| Crystal | Symmetry | System | Functional | Remark | Result | experiment |
|---|---|---|---|---|---|---|
| TiO<sub>2</sub> anatase | - | (001) film strained 50% of the way to the lattice of SrVO3, space group I41/amd, the ideal anatase cell's axes a ≤ b | GGA-PBEsol | not checked against measurements | lattice constant a 3.790 Å; b-axis length 3.790 Å; unit-cell dimension c 9.475 Å; unit-cell volume per formula unit (V/Z) 34.03 Å^3 | - |
| Sc5Pd4Si6 | Immm | axes a < b < c | r²SCAN | - | lattice constant a 3.983 Å; cell length b 9.464 Å; cell length c 13.210 Å | a = 3.977, b = 9.46, c = 13.159 Å (293 K, diffraction, on the paper's own axes) |